Relaxed structures from a DFT study of interstitial W in BN (F-43m)

They can include metastable forms and reference structures, such as a clean host or a free molecule. Learned potentials proposed many of the starting structures, and made any amorphous part.

A periodic cell (B64N64W, charge -4), relaxed in r2SCAN with forces of up to 0.50 eV/Å left:
129
Lattice="-7.2194 0 7.2194 0 7.2194 7.2194 -7.2194 7.2194 0" pbc="T T T"
B -1.782 1.784 0.009
B -3.512 3.553 0.111
B -3.611 1.804 1.808
B -5.427 3.618 1.81
N -2.699 2.704 2.711
N -4.511 4.518 2.704
N -6.318 6.308 2.705
N -8.117 8.117 2.704
B -3.61 3.616 3.601
B -5.417 5.419 3.603
B -7.206 7.221 3.614
B -9.018 9.022 3.612
B -5.42 8.951 3.584
B -9.004 5.441 3.674
N -4.517 2.714 4.5
N -6.314 4.52 4.512
N -2.711 4.518 4.498
N -4.514 6.315 4.508
N -8.082 6.363 4.519
N -9.932 8.126 4.506
N -6.331 8.102 4.502
N -8.116 9.937 4.499
B -7.209 1.804 5.406
B -3.619 1.795 5.409
B -8.953 3.593 5.447
B -5.419 3.609 5.411
B -1.808 3.616 5.406
B -7.209 5.425 5.43
B -3.608 5.421 5.41
B -5.411 7.227 5.416
B -1.795 7.195 5.404
B -9.008 7.252 5.426
B -3.594 8.942 5.424
B -7.2 9.037 5.404
B -10.505 5.325 5.759
B -5.669 11.1 5.926
N -6.308 2.702 6.313
N -4.517 4.519 6.304
N -6.311 6.33 6.309
N -2.705 6.307 6.322
N -11.737 8.115 6.295
N -4.513 8.097 6.35
N -8.112 8.153 6.303
N -9.938 9.934 6.298
N -8.151 11.733 6.302
N -8.061 4.518 6.375
N -9.855 6.419 6.405
N -6.356 9.877 6.377
B -5.655 12.333 6.942
B -5.414 1.794 7.203
B -7.203 3.614 7.227
B -3.62 3.612 7.215
B -5.419 5.429 7.213
B -1.816 5.406 7.217
B -7.218 7.247 7.206
B -3.612 7.218 7.22
B -9.034 9.039 7.22
B -5.409 9.018 7.223
B -7.253 10.822 7.243
B -8.976 5.431 7.265
B -10.833 7.223 7.259
N -8.101 2.692 8.129
N -6.34 4.521 8.085
N -8.119 6.341 8.099
N -4.517 6.356 8.085
N -13.527 8.107 8.109
N -9.922 8.136 8.088
N -2.696 8.107 8.131
N -6.319 8.157 8.087
N -11.751 9.925 8.084
N -8.154 9.937 8.113
N -9.943 11.745 8.105
N -8.121 13.526 8.123
N -9.861 4.504 8.184
N -11.662 6.373 8.173
N -4.5 9.909 8.151
N -6.37 11.705 8.175
B -9.003 3.615 9.037
B -5.426 3.642 8.992
B -3.65 5.429 9.007
B -10.825 5.454 9.009
B -7.253 5.452 8.974
B -12.589 7.183 8.993
B -9.013 7.267 9.03
B -5.446 7.275 8.969
B -14.417 9.018 9.019
B -10.829 9.005 8.965
B -7.262 9.027 9.028
B -9.064 10.818 9.016
B -7.229 12.62 9.045
B -9.027 14.421 9.035
N -9.928 9.864 9.734
N -11.898 11.894 9.728
N -6.422 6.434 9.791
N -8.144 4.52 9.886
N -9.911 6.325 9.929
N -11.74 8.086 9.888
N -8.103 8.116 9.858
N -4.521 8.163 9.886
N -13.531 9.926 9.907
N -6.328 9.938 9.925
N -9.939 13.536 9.938
N -8.151 11.728 9.951
B -5.59 5.598 10.622
B -7.229 3.647 10.776
B -9.025 5.437 10.809
B -10.808 7.217 10.824
B -3.659 7.233 10.797
B -7.283 7.287 10.763
B -5.437 9.035 10.814
B -7.231 10.824 10.839
B -10.53 10.171 11.012
B -9.249 9.263 11.099
N -13.709 11.897 11.501
N -11.904 13.69 11.526
N -8.153 6.343 11.703
N -6.35 8.157 11.707
N -11.68 9.572 11.656
W -11.636 11.599 11.72
N -9.91 8.025 11.784
N -8.057 9.943 11.779
N -9.64 11.9 11.971
B -7.238 5.438 12.569
B -5.437 7.226 12.575
N -8.108 8.106 13.54
N -13.56 13.557 13.481
N -9.885 9.886 13.587
N -11.466 11.726 13.795
B -14.416 14.425 14.425

A periodic cell (B64N64W, charge -3, net moment 1 μB), relaxed in r2SCAN with forces of up to 0.65 eV/Å left:
129
Lattice="-7.2194 0 7.2194 0 7.2194 7.2194 -7.2194 7.2194 0" pbc="T T T"
B -3.531 3.588 0.068
B -3.61 1.827 1.783
B -5.419 3.627 1.794
B -7.209 5.406 1.806
B -9.008 7.217 1.801
N -2.704 2.709 2.701
N -4.509 4.518 2.701
N -6.312 6.307 2.699
N -8.111 8.12 2.697
B -3.597 0.057 3.573
B -1.814 1.794 3.608
B -7.222 3.615 3.614
B -3.613 3.618 3.597
B -0.059 3.58 3.608
B -5.414 5.418 3.599
B -7.204 7.215 3.605
B -5.424 8.951 3.599
B -9.001 5.449 3.664
N -4.515 2.714 4.505
N -6.313 4.52 4.513
N -2.718 4.513 4.505
N -4.513 6.315 4.51
N -8.084 6.356 4.516
N -9.923 8.135 4.504
N -6.337 8.092 4.503
N -8.172 9.887 4.503
B -7.213 1.809 5.407
B -3.619 1.796 5.415
B -8.976 3.597 5.433
B -5.416 3.612 5.414
B -1.834 3.605 5.422
B -7.209 5.426 5.426
B -3.612 5.421 5.413
B -0.083 5.426 5.391
B -5.416 7.224 5.413
B -1.799 7.208 5.409
B -9.002 7.254 5.427
B -7.244 8.992 5.41
B -3.596 8.963 5.428
B -6.014 11.077 5.747
B -10.498 5.365 5.757
N -6.308 2.707 6.315
N -4.516 4.52 6.314
N -6.315 6.33 6.317
N -2.713 6.322 6.318
N -11.734 8.115 6.303
N -8.127 8.131 6.319
N -4.513 8.105 6.334
N -9.949 9.925 6.317
N -8.212 11.741 6.341
N -8.067 4.515 6.36
N -9.834 6.441 6.403
N -6.42 9.822 6.362
B -5.652 12.233 6.848
B -8.998 1.795 7.219
B -7.205 3.615 7.227
B -3.618 3.613 7.228
B -5.417 5.434 7.215
B -1.828 5.411 7.228
B -7.222 7.239 7.218
B -3.612 7.236 7.208
B -12.629 9.013 7.214
B -9.037 9.034 7.231
B -5.421 9.037 7.202
B -7.258 10.826 7.244
B -8.971 5.431 7.276
B -10.834 7.225 7.273
N -8.098 2.699 8.127
N -6.339 4.525 8.098
N -8.11 6.341 8.134
N -4.509 6.372 8.073
N -13.519 8.108 8.108
N -9.915 8.143 8.118
N -2.692 8.125 8.116
N -6.329 8.154 8.105
N -11.738 9.934 8.117
N -8.159 9.93 8.137
N -4.507 9.933 8.115
N -9.935 11.744 8.118
N -8.112 13.531 8.113
N -9.852 4.507 8.185
N -11.643 6.388 8.19
N -6.353 11.697 8.154
B -8.998 3.615 9.042
B -5.423 3.663 9.006
B -7.242 5.427 9.013
B -3.602 5.449 8.978
B -10.825 5.451 9.008
B -12.581 7.183 8.994
B -9.03 7.238 9.035
B -5.428 7.286 8.97
B -14.411 9.018 9.019
B -10.831 9.002 8.996
B -7.237 9.046 9.026
B -9.043 10.833 9.032
N -11.838 11.935 9.696
N -6.419 6.409 9.848
N -9.876 9.844 9.827
N -8.127 4.51 9.92
N -9.906 6.318 9.94
N -11.737 8.091 9.905
N -8.123 8.135 9.926
N -4.509 8.183 9.876
N -13.529 9.93 9.927
N -6.321 9.941 9.922
N -8.136 11.737 9.946
N -9.911 13.554 9.922
B -5.331 5.741 10.501
B -9.026 5.424 10.823
B -10.817 7.21 10.826
B -7.255 7.252 10.82
B -5.424 9.043 10.813
B -9.028 9.033 10.855
B -10.619 10.254 10.975
N -11.813 13.736 11.527
N -8.156 6.336 11.715
N -9.897 8.062 11.749
N -6.34 8.154 11.716
N -11.683 9.601 11.672
N -8.091 9.928 11.736
W -11.748 11.643 11.735
N -13.837 11.643 11.785
N -9.695 11.892 11.941
B -5.427 7.227 12.578
N -8.102 8.11 13.533
N -13.552 13.532 13.464
N -9.887 9.898 13.558
N -11.416 11.824 13.773
B -14.4 14.414 14.419

A periodic cell (B64N64W, charge +1, net moment 1 μB), relaxed in r2SCAN with forces of up to 0.64 eV/Å left:
129
Lattice="-7.2194 0 7.2194 0 7.2194 7.2194 -7.2194 7.2194 0" pbc="T T T"
B -1.774 1.78 0.026
B -3.557 3.572 0.078
B -3.604 1.818 1.793
B -5.41 3.615 1.802
B -1.792 3.603 1.819
B -7.211 5.421 1.806
B -3.597 5.415 1.819
B -9.011 7.217 1.808
N -2.709 2.705 2.703
N -4.509 4.514 2.704
N -6.311 6.317 2.707
N -8.116 8.118 2.708
B -3.601 0.056 3.571
B -5.42 1.825 3.595
B -1.828 1.788 3.604
B -7.206 3.61 3.613
B -3.611 3.609 3.607
B -0.1 3.582 3.585
B -8.986 5.415 3.611
B -5.41 5.417 3.609
B -1.813 5.417 3.609
B -7.213 7.22 3.605
B -3.597 7.208 3.611
N -4.516 2.709 4.505
N -6.312 4.513 4.511
N -2.714 4.514 4.51
N -8.113 6.318 4.51
N -4.51 6.321 4.51
N -9.937 8.119 4.503
N -6.315 8.124 4.509
N -8.183 9.887 4.502
B -7.202 1.797 5.423
B -3.621 1.803 5.409
B -5.411 3.61 5.416
B -1.84 3.604 5.422
B -7.206 5.414 5.417
B -3.611 5.419 5.417
B -0.098 5.438 5.443
B -9.017 7.231 5.401
B -5.411 7.224 5.411
B -1.792 7.208 5.424
B -7.282 8.979 5.399
B -8.923 3.54 5.485
B -3.559 8.952 5.453
B -5.954 10.771 5.46
B -10.521 5.282 5.764
N -6.306 2.704 6.321
N -8.082 4.499 6.344
N -4.516 4.519 6.315
N -6.32 6.328 6.306
N -2.709 6.321 6.319
N -11.737 8.115 6.302
N -8.143 8.116 6.307
N -4.508 8.123 6.319
N -9.948 9.926 6.318
N -9.853 6.374 6.357
N -6.419 9.86 6.382
N -8.183 11.741 6.356
B -7.202 3.603 7.23
B -3.622 3.617 7.224
B -5.42 5.431 7.202
B -1.827 5.422 7.238
B -14.423 7.212 7.223
B -10.836 7.238 7.23
B -7.226 7.229 7.202
B -3.604 7.233 7.209
B -12.632 9.023 7.223
B -9.043 9.032 7.214
B -5.407 9.032 7.214
B -12.597 5.436 7.262
B -8.971 5.409 7.269
B -7.28 10.846 7.265
N -8.101 2.698 8.135
N -6.345 4.526 8.094
N -11.722 6.339 8.144
N -8.126 6.332 8.114
N -4.513 6.366 8.075
N -13.526 8.118 8.124
N -9.934 8.131 8.114
N -2.695 8.117 8.126
N -6.33 8.157 8.087
N -11.737 9.941 8.129
N -8.142 9.938 8.127
N -4.507 9.923 8.122
N -9.938 11.741 8.125
N -6.314 11.733 8.118
N -8.116 13.535 8.124
N -9.879 4.501 8.166
B -5.421 7.306 8.941
B -5.451 3.655 8.995
B -7.259 5.423 8.988
B -3.603 5.455 8.973
B -12.624 7.219 9.026
B -9.036 7.226 9.02
B -14.424 9.021 9.032
B -10.836 9.016 9.008
B -7.226 9.044 9.017
B -9.016 10.845 9.015
N -11.861 11.92 9.735
N -6.441 6.425 9.819
N -8.14 4.515 9.91
N -9.922 6.319 9.926
N -11.722 8.1 9.905
N -8.127 8.132 9.912
N -4.512 8.171 9.876
N -13.525 9.944 9.942
N -9.856 9.888 9.872
N -6.32 9.939 9.915
N -8.112 11.733 9.925
N -9.922 13.531 9.932
B -5.373 5.813 10.443
B -7.259 7.258 10.824
B -12.599 8.982 10.807
B -8.971 8.977 10.837
B -10.521 10.489 10.964
N -11.864 13.741 11.534
N -11.548 9.704 11.648
N -8.139 6.333 11.729
N -9.882 8.08 11.742
N -6.347 8.152 11.718
N -8.082 9.9 11.745
W -11.831 11.731 11.745
N -13.864 11.646 11.813
N -9.754 11.646 11.81
B -5.45 7.254 12.588
N -8.101 8.108 13.545
N -13.522 13.519 13.516
N -9.887 9.892 13.57
N -11.538 11.812 13.768

A periodic cell (B64N64W, charge +3, net moment 1 μB), relaxed in r2SCAN with forces of up to 0.48 eV/Å left:
129
Lattice="-7.2194 0 7.2194 0 7.2194 7.2194 -7.2194 7.2194 0" pbc="T T T"
B -1.797 1.799 0.007
B -3.589 3.593 0.014
B -5.398 5.401 0.028
B -7.216 7.213 0.021
B -3.585 1.811 1.801
B -5.398 3.609 1.812
B -1.827 3.569 1.768
B -7.207 5.41 1.817
B -3.615 5.402 1.808
B -9.006 7.217 1.808
B -5.41 7.208 1.817
B -7.215 9.003 1.812
N -2.682 2.712 2.712
N -4.5 4.506 2.712
N -6.306 6.31 2.713
N -8.111 8.113 2.711
B -5.386 1.833 3.606
B -7.208 3.616 3.615
B -3.612 3.598 3.612
B -9.007 5.414 3.611
B -5.407 5.41 3.615
B -1.939 5.393 3.635
B -7.207 7.208 3.615
B -3.615 7.217 3.623
B -10.763 7.281 3.621
B -9.014 9.002 3.619
B -5.398 8.995 3.623
B -7.234 10.673 3.707
N -4.498 2.704 4.516
N -6.305 4.508 4.514
N -2.714 4.493 4.53
N -8.112 6.312 4.515
N -4.5 6.311 4.517
N -9.89 8.142 4.521
N -6.305 8.11 4.521
N -8.151 9.859 4.542
B -7.217 1.827 5.43
B -9.013 3.603 5.422
B -5.407 3.61 5.415
B -7.207 5.41 5.409
B -3.613 5.412 5.427
B -8.998 7.215 5.423
B -5.398 7.213 5.416
B -10.815 9.029 5.429
B -7.209 8.978 5.447
B -3.589 9.011 5.432
B -9.032 10.797 5.447
B -10.751 5.433 5.491
B -12.608 7.283 5.484
B -1.827 7.256 5.456
B -5.403 10.707 5.535
B -7.238 12.535 5.57
N -6.31 2.704 6.318
N -8.114 4.506 6.313
N -4.498 4.506 6.318
N -6.302 6.314 6.313
N -2.683 6.311 6.312
N -8.112 8.108 6.328
N -4.49 8.113 6.321
N -9.921 9.913 6.33
N -9.887 6.315 6.353
N -11.724 8.146 6.357
N -6.302 9.855 6.386
N -8.152 11.7 6.383
B -7.217 3.595 7.197
B -9.017 5.405 7.209
B -5.387 5.418 7.191
B -10.817 7.216 7.245
B -7.199 7.231 7.193
B -3.586 7.224 7.214
B -12.627 9.016 7.229
B -9.014 9.012 7.232
B -5.391 9.006 7.238
B -10.815 10.815 7.216
B -9.015 12.623 7.242
B -7.209 10.797 7.266
N -8.107 2.709 8.129
N -9.905 4.507 8.132
N -6.298 4.506 8.095
N -11.721 6.309 8.131
N -8.133 6.321 8.082
N -4.494 6.316 8.111
N -13.531 8.114 8.128
N -9.914 8.109 8.134
N -6.298 8.138 8.104
N -2.69 8.119 8.123
N -11.724 9.886 8.098
N -8.113 9.915 8.134
N -4.49 9.922 8.13
N -9.892 11.722 8.101
N -6.305 11.721 8.132
N -8.111 13.53 8.129
B -7.21 5.446 8.802
B -5.365 7.298 8.945
B -9.028 7.221 9.023
B -10.817 9 9.028
B -7.199 9.051 9.013
B -12.607 10.761 8.963
B -8.999 10.821 9.029
B -10.764 12.62 8.964
N -11.56 11.551 9.726
N -6.403 6.476 9.76
N -9.925 6.309 9.933
N -11.72 8.111 9.933
N -4.494 8.13 9.925
N -8.133 8.16 9.921
N -13.523 9.915 9.945
N -9.889 9.89 9.927
N -6.302 9.929 9.928
N -8.112 11.727 9.93
N -9.922 13.53 9.931
N -8.078 4.525 9.989
B -7.279 5.635 10.609
B -7.213 7.441 10.796
B -9.018 9.036 10.839
B -10.753 10.753 10.808
W -12.55 12.513 10.963
N -8.083 6.254 11.72
N -9.906 8.111 11.735
N -6.299 8.145 11.734
N -11.715 9.907 11.738
N -8.114 9.928 11.735
N -9.925 11.735 11.726
N -11.554 13.741 11.916
N -13.693 11.449 12.01
N -8.107 8.114 13.534
N -9.911 9.921 13.541
N -13.523 13.515 13.544
N -11.716 11.723 13.553

A periodic cell (B64N64W, charge +5, net moment 1 μB), relaxed in r2SCAN with forces of up to 0.64 eV/Å left:
129
Lattice="-7.2194 0 7.2194 0 7.2194 7.2194 -7.2194 7.2194 0" pbc="T T T"
B -1.806 1.798 0.01
B -3.59 3.583 0.023
B -5.414 5.42 0.041
B -7.227 7.232 0.031
B -3.595 1.812 1.797
B -1.858 3.548 1.754
B -5.407 3.612 1.816
B -7.209 5.417 1.817
B -3.629 5.404 1.805
B -9.005 7.227 1.798
B -5.417 7.21 1.814
B -7.226 8.993 1.792
N -2.697 2.708 2.706
N -4.508 4.508 2.709
N -6.31 6.314 2.709
N -8.114 8.116 2.704
B -3.51 0.112 3.604
B -5.397 1.837 3.613
B -7.207 3.617 3.615
B -3.625 3.6 3.608
B -8.992 5.425 3.6
B -5.415 5.411 3.614
B -1.979 5.411 3.617
B -7.209 7.208 3.608
B -3.629 7.22 3.621
B -9.012 9.012 3.606
B -5.414 8.983 3.604
B -7.272 10.638 3.613
N -4.501 2.706 4.516
N -6.31 4.509 4.513
N -2.718 4.502 4.521
N -8.114 6.313 4.513
N -4.508 6.314 4.515
N -6.308 8.114 4.513
N -9.87 8.163 4.52
N -8.138 9.882 4.524
B -7.224 1.833 5.436
B -9.004 3.587 5.439
B -5.411 3.612 5.413
B -7.207 5.409 5.407
B -3.625 5.417 5.425
B -8.98 7.229 5.421
B -5.407 7.209 5.413
B -10.808 9.045 5.426
B -7.208 8.985 5.431
B -3.591 9.003 5.444
B -9.031 10.812 5.432
B -5.419 0.102 5.502
B -10.711 5.427 5.547
B -1.86 7.272 5.479
B -5.38 10.714 5.529
B -7.275 12.63 5.602
N -6.316 2.705 6.318
N -8.121 4.505 6.312
N -4.501 4.507 6.316
N -6.305 6.311 6.315
N -2.698 6.317 6.316
N -8.096 8.113 6.331
N -4.502 8.119 6.319
N -9.908 9.922 6.32
N -6.308 9.896 6.346
N -9.876 6.327 6.362
N -11.718 8.155 6.357
N -8.138 11.719 6.359
B -7.224 3.59 7.192
B -9.001 5.4 7.228
B -5.397 5.411 7.187
B -7.193 7.214 7.21
B -3.596 7.229 7.214
B -12.631 9.021 7.223
B -9.003 9.015 7.229
B -5.391 9.004 7.24
B -10.808 10.818 7.199
B -9.012 12.636 7.232
B -10.816 7.229 7.253
B -7.208 10.814 7.259
N -8.12 2.705 8.122
N -9.919 4.506 8.125
N -6.307 4.493 8.093
N -11.725 6.314 8.126
N -8.106 6.307 8.118
N -4.497 6.31 8.114
N -13.535 8.119 8.122
N -9.903 8.109 8.134
N -6.294 8.103 8.139
N -2.701 8.121 8.122
N -11.718 9.886 8.088
N -8.097 9.912 8.13
N -4.502 9.925 8.124
N -9.871 11.723 8.08
N -6.308 11.729 8.128
N -8.114 13.538 8.126
B -5.418 3.524 8.923
B -7.223 5.381 8.868
B -3.51 5.418 8.912
B -9.015 7.214 9.03
B -5.334 7.27 8.972
B -10.816 8.992 9.015
B -7.193 9.033 9.03
B -8.98 10.824 9.014
N -11.548 11.558 9.636
N -8.102 4.518 9.946
N -9.938 6.317 9.925
N -11.725 8.116 9.928
N -8.106 8.123 9.936
N -4.497 8.127 9.931
N -13.526 9.911 9.923
N -9.879 9.882 9.914
N -6.305 9.927 9.931
N -8.114 11.729 9.929
N -9.923 13.531 9.93
N -6.369 6.276 9.958
B -7.287 5.404 10.831
B -9.001 9.017 10.845
B -10.71 10.696 10.819
B -7.228 7.374 10.865
W -12.236 12.436 11.037
N -8.102 6.295 11.723
N -9.919 8.117 11.737
N -6.307 8.147 11.748
N -11.737 9.927 11.719
N -8.122 9.93 11.736
N -9.945 11.744 11.717
N -13.769 11.63 11.829
N -11.54 13.828 11.911
N -8.121 8.12 13.538
N -9.924 9.923 13.539
N -11.738 11.743 13.534
N -13.527 13.537 13.548

A periodic cell (B64N64W, charge +2), relaxed in r2SCAN with forces of up to 0.50 eV/Å left:
129
Lattice="-7.2194 0 7.2194 0 7.2194 7.2194 -7.2194 7.2194 0" pbc="T T T"
B -1.788 0.027 1.816
B -3.597 1.831 1.805
B -7.202 5.438 1.788
B -3.616 5.392 1.802
N -2.708 2.715 2.728
N -4.53 4.485 2.732
N -6.314 6.332 2.698
N -8.111 8.139 2.711
B -9.037 5.439 3.623
B -1.804 5.402 3.601
B -5.385 5.474 3.609
B -10.819 7.227 3.63
B -7.214 7.234 3.61
B -3.623 7.202 3.599
B -9.014 9.035 3.62
B -5.411 9.022 3.61
B -3.554 3.651 3.664
N -2.664 4.552 4.532
N -8.124 6.332 4.509
N -4.485 6.337 4.525
N -9.919 8.13 4.521
N -6.309 8.124 4.514
N -8.112 9.932 4.518
W -6.228 2.871 4.597
N -6.259 4.751 4.567
N -4.272 2.882 4.775
B -10.831 5.414 5.417
B -7.215 5.472 5.439
B -3.539 5.483 5.436
B -9.022 7.217 5.416
B -5.402 7.235 5.422
B -1.833 7.192 5.399
B -7.215 9.022 5.413
B -3.618 9.024 5.409
B -8.991 10.84 5.432
B -10.747 9.014 5.482
B -4.92 3.616 5.904
N -8.091 4.486 6.293
N -9.925 6.302 6.309
N -6.297 6.337 6.339
N -2.672 6.357 6.334
N -11.727 8.118 6.316
N -8.118 8.11 6.31
N -4.502 8.133 6.32
N -6.315 9.927 6.313
N -8.104 11.746 6.324
N -9.863 9.928 6.374
N -4.345 4.695 6.478
N -6.048 2.882 6.551
B -9.019 1.833 7.227
B -12.628 5.414 7.213
B -9.023 5.393 7.209
B -14.414 7.228 7.224
B -10.827 7.195 7.218
B -7.225 7.202 7.203
B -3.59 7.255 7.234
B -9.014 9.002 7.216
B -5.416 9.024 7.206
B -7.216 10.828 7.207
B -8.989 12.661 7.229
B -7.161 3.65 7.27
B -5.388 5.483 7.286
B -12.563 9.015 7.297
B -10.719 10.846 7.326
N -8.094 2.716 8.114
N -9.927 4.497 8.115
N -11.734 6.301 8.119
N -8.128 6.289 8.1
N -13.52 8.13 8.122
N -9.935 8.097 8.107
N -6.33 8.094 8.085
N -2.692 8.152 8.131
N -8.145 9.91 8.087
N -4.514 9.928 8.116
N -6.316 11.736 8.113
N -8.101 13.562 8.123
N -6.292 4.552 8.159
N -4.489 6.357 8.151
N -11.668 9.927 8.18
N -9.886 11.766 8.156
B -7.301 8.943 8.907
B -9.018 3.61 9.026
B -7.223 5.401 9.02
B -12.629 7.217 9.022
B -9.06 7.167 8.984
B -5.423 7.192 8.992
B -14.423 9.035 9.03
B -10.828 9.002 9.031
B -9.061 10.821 8.983
B -5.41 10.837 8.979
B -12.611 10.84 9.052
B -10.814 12.661 9.055
N -6.425 9.857 9.742
N -8.12 4.504 9.922
N -9.943 6.289 9.913
N -6.329 6.292 9.901
N -11.733 8.11 9.924
N -8.175 8.065 9.866
N -4.5 8.103 9.894
N -13.523 9.933 9.929
N -9.955 9.91 9.897
N -11.717 11.746 9.938
N -8.17 11.765 9.871
N -9.918 13.561 9.94
B -5.59 8.763 10.542
B -7.562 10.643 10.479
B -9.137 8.942 10.743
B -7.292 7.117 10.75
B -14.433 10.828 10.83
B -10.837 10.829 10.829
B -12.635 12.63 10.829
N -6.412 7.988 11.629
N -8.297 9.854 11.614
N -8.141 6.291 11.713
N -9.957 8.093 11.71
N -11.728 9.927 11.727
N -13.532 11.734 11.728
N -9.929 11.736 11.726
N -11.733 13.543 11.728
B -7.505 8.759 12.449
B -12.632 10.829 12.631
B -9.064 10.838 12.634
B -14.433 12.629 12.628
B -12.622 14.409 12.641
N -8.148 8.104 13.544
N -9.926 9.929 13.528
N -11.732 11.73 13.53
N -13.533 13.543 13.528
B -10.83 10.831 14.434

A periodic cell (B64N64W, charge +1, net moment 1 μB), relaxed in r2SCAN with forces of up to 0.56 eV/Å left:
129
Lattice="-7.2194 0 7.2194 0 7.2194 7.2194 -7.2194 7.2194 0" pbc="T T T"
B -1.823 3.616 1.819
N -6.15 6.255 2.482
N -8.236 8.204 2.63
N -2.736 2.726 2.709
N -4.449 4.465 2.658
B -5.104 5.569 3.25
B -7.77 7.279 3.541
B -1.876 1.862 3.622
B -3.61 3.61 3.621
N -8.463 6.411 4.421
N -4.351 6.407 4.42
N -4.536 2.726 4.513
N -2.709 4.524 4.505
W -6.423 6.359 4.498
N -9.998 8.175 4.514
N -8.131 9.938 4.505
N -6.138 8.365 4.579
N -6.457 4.339 4.691
B -5.106 7.599 5.274
B -5.428 0.015 5.414
B -3.644 1.836 5.417
B -1.808 3.623 5.416
B -3.581 5.428 5.411
B -9.135 7.259 5.435
B -7.195 9.078 5.429
B -5.419 3.572 5.451
B -7.196 5.041 5.811
N -4.52 4.533 6.304
N -9.96 6.328 6.327
N -2.708 6.331 6.311
N -11.747 8.14 6.313
N -8.12 8.115 6.292
N -9.932 9.945 6.308
N -6.321 9.962 6.331
N -8.128 11.746 6.31
N -6.33 2.676 6.358
N -8.264 4.417 6.422
N -4.443 8.183 6.375
N -6.462 6.132 6.517
B -7.227 0.011 7.216
B -5.42 1.809 7.228
B -3.607 3.627 7.212
B -1.809 5.422 7.215
B -10.83 7.243 7.203
B -7.269 7.187 7.25
B -3.611 7.218 7.228
B -9.021 9.041 7.207
B -5.433 9.049 7.234
B -1.824 9.021 7.223
B -7.221 10.844 7.214
B -3.633 10.838 7.222
B -7.236 3.542 7.298
B -9.078 5.423 7.256
B -5.416 5.387 7.272
N -8.147 2.689 8.147
N -9.946 4.513 8.126
N -11.699 6.341 8.073
N -8.163 6.317 8.145
N -4.534 6.325 8.113
N -13.545 8.139 8.115
N -9.917 8.145 8.101
N -6.333 8.122 8.107
N -2.736 8.127 8.111
N -11.73 9.947 8.108
N -8.122 9.944 8.11
N -4.53 9.934 8.124
N -9.932 11.748 8.112
N -6.321 11.727 8.094
N -8.131 13.55 8.115
N -6.328 4.477 8.165
B -12.592 7.274 8.947
B -7.222 1.816 9.024
B -5.419 3.611 9.032
B -10.788 5.438 8.973
B -7.236 5.413 9.04
B -3.645 5.422 9.003
B -9.018 7.241 9.012
B -5.438 7.228 9.017
B -1.879 7.215 8.975
B -7.228 9.041 9.018
B -3.639 9.032 9.026
B -10.809 9.064 8.994
B -9.021 10.85 9.016
B -5.434 10.826 9.008
B -7.197 12.627 8.979
N -8.136 4.516 9.931
N -9.898 6.345 9.893
N -6.333 6.326 9.922
N -8.119 8.14 9.915
N -4.544 8.138 9.918
N -11.702 8.173 9.884
N -13.544 9.944 9.916
N -9.917 9.954 9.911
N -6.332 9.951 9.935
N -11.745 11.744 9.918
N -8.122 11.763 9.937
N -10 13.542 9.882
B -7.227 3.622 10.829
B -9.021 5.43 10.824
B -5.428 5.426 10.823
B -7.227 7.235 10.825
B -3.657 7.24 10.819
B -10.741 7.303 10.755
B -9.017 9.045 10.815
B -5.438 9.042 10.829
B -12.592 9.118 10.784
B -10.828 10.856 10.816
B -9.138 12.619 10.796
B -7.27 10.812 10.868
N -8.129 6.331 11.725
N -6.331 8.136 11.731
N -9.898 8.163 11.712
N -8.16 9.912 11.738
N -11.696 9.987 11.715
N -13.546 11.744 11.726
N -9.96 11.73 11.73
N -11.751 13.55 11.726
B -7.227 5.428 12.63
B -9.021 7.236 12.628
B -7.237 9.019 12.644
B -10.787 9.087 12.621
B -9.075 10.805 12.636
B -12.634 10.856 12.629
B -10.851 12.646 12.632
N -8.136 8.127 13.541
N -9.944 9.935 13.544
N -11.74 11.744 13.531
N -13.546 13.549 13.532
B -12.633 12.648 14.421
